DFT results

Compound & Space group & Method & Remark & Result & experiment \\
\hline
VAg$_{2}$O$_{4}$ & C2/m & r²SCAN+U & - & volume per atom 13.2 A^3/atom & - \\
NaMoO2 & P-1 & r²SCAN+rVV10 & - & heat of formation -1.99 eV atom⁻¹ & - \\
CoBe$_{3}$N$_{3}$ & P6$_{3}$/mmc & r2SCAN & - & total magnetic moment per atom 0.00 μ_B/atom & - \\
ZnLu$_{3}$N & Pm-3m & r2SCAN & - & incompressibility 100 GPa & - \\
Ni$_{10}$Mn$_{5}$Y$_{3}$ & P6mm & r²SCAN+rVV10 & - & volume per atom 14.3 A^3/atom & - \\
MoKF$_{4}$ & Cmcm & r2SCAN & - & volume per atom 16.9 A^3/atom & - \\
Fe$_{3}$Mn$_{3}$Si$_{2}$ & I2$_{1}$3 & PBE & - & max. atomic moment 1.95 μ_B; volume magnetization μ$_{0M}$ 1.49 T; absolute spin polarisation at the Fermi level 9 %; energy change from FM to the most stable non-FM ordering 101 meV per magnetic atom & - \\
BiNaO$_{3}$ & Pnma & HSE06 & - & theoretical min. direct gap 1.48 eV & - \\
LaBr$_{2}$F & P6$_{3}$/mmc & r²SCAN+rVV10 & - & density 4.94 g/cm3; formation energy with respect to competing phases 3 meV atom⁻¹; energy of cohesion 5.08 eV atom⁻¹ & - \\
Ni$_{3}$VB$_{5}$ & Cmcm & r2SCAN & - & theoretical E$_{gap}$ 0.00 eV & - \\
In$_{4}$Ba$_{5}$Te$_{4}$S$_{7}$ & Imm2 & DD-r²SCANH with spin-orbit coupling & - & DD-r2SCANH minimum direct gap minus fundamental gap 0.01 eV & - \\
Bi3O3(OH)F2 & P1 & r2SCAN & - & heat of formation -1.60 eV atom⁻¹ & - \\
AlCs$_{3}$BrCl$_{5}$ & F-43m & r2SCAN & - & heat of formation -2.08 eV atom⁻¹ & - \\
MnBaO$_{2}$ & P4$_{1}$2$_{1}$2 & r2SCAN & - & max. atomic moment 3.82 μ_B; volume magnetization μ$_{0M}$ 0.00 T; energy change from FM to the most stable non-FM ordering -69 meV per magnetic atom & - \\
Rh$_{5}$B$_{2}$ & C2/c & r2SCAN & - & density 10.91 g/cm3; formation energy with respect to competing phases 31 meV atom⁻¹; energy of cohesion 5.89 eV atom⁻¹; electronic density of states at the Fermi level N(E$_{F}$) 0.98 per eV per atom & - \\
WCrCsCl$_{6}$ & Cm & r²SCAN+U+rVV10 & - & volume per atom 30.3 A^3/atom & - \\
Ga$_{2}$Te$_{3}$ & Cc & HSE06 & - & theoretical min. direct gap 1.58 eV & - \\
Ta$_{2}$Ni$_{4}$O$_{9}$ & Pbcn & r²SCAN+U & - & density 7.71 g/cm3; formation energy with respect to competing phases 13 meV atom⁻¹ & - \\
AgInS2 & Pna21 & HSE06 & - & volume per atom 24.9 A^3/atom & volume = 24.22 Å³/atom (diffraction) \\
CuSe$_{2}$Br$_{6}$ & P-1 & r²SCAN+rVV10 & - & heat of formation -0.20 eV atom⁻¹ & - \\
CrNa$_{2}$F$_{4}$ & P2$_{1}$/c & r2SCAN & - & density 3.26 g/cm3; formation energy with respect to competing phases 86 meV atom⁻¹; energy of cohesion 4.18 eV atom⁻¹ & - \\
V$_{2}$BiK$_{3}$O$_{8}$ & P-3m1 & r2SCAN & - & volume per atom 16.8 A^3/atom & - \\
Ni$_{2}$Ce$_{3}$B$_{2}$N$_{3}$ & I4/mmm & PBE & - & max. atomic moment 0.27 μ_B; volume magnetization μ$_{0M}$ 0.00 T; absolute spin polarisation at the Fermi level 0.0 %; energy change from FM to the most stable non-FM ordering -1 meV per magnetic atom & - \\
LaEuAlO4 & I4mm & r2SCAN & - & max. atomic moment 6.61 μ_B; volume magnetization μ$_{0M}$ 0.00 T; energy change from FM to the most stable non-FM ordering -7 meV per magnetic atom & - \\
MoNBr$_{2}$ & Ama2 & r²SCAN+rVV10 & the magnetic order is undecided & total magnetic moment per atom 0.25 μ_B/atom & - \\
double perovskite BiNaCs$_{2}$Cl$_{6}$ & - & an optimally tuned hybrid (PBE-based, with a spin-orbit correction) & - & theoretical E$_{g}$^dir − E$_{g}$ (optimally tuned hybrid) 0.34 eV & - \\
PdCuSe$_{2}$ & Pmna & r2SCAN & - & volume per atom 21.4 A^3/atom & - \\
LiGe$_{2}$VO$_{6}$ & C2/c & r²SCAN+U+rVV10 & - & heat of formation -2.15 eV atom⁻¹ & - \\
Ni$_{2}$Mn$_{3}$Si & Fd-3m & r2SCAN & - & heat of formation -0.41 eV atom⁻¹ & - \\
Bi$_{2}$Ba$_{4}$I & I-42d & r2SCAN & - & volume per atom 43.5 A^3/atom & - \\
Rb2NiAs2 & Cmcm & r2SCAN & - & volume per atom 30.2 A^3/atom & - \\
CrSi$_{2}$O$_{6}$ & C2 & r²SCAN+U & - & heat of formation -2.66 eV atom⁻¹ & - \\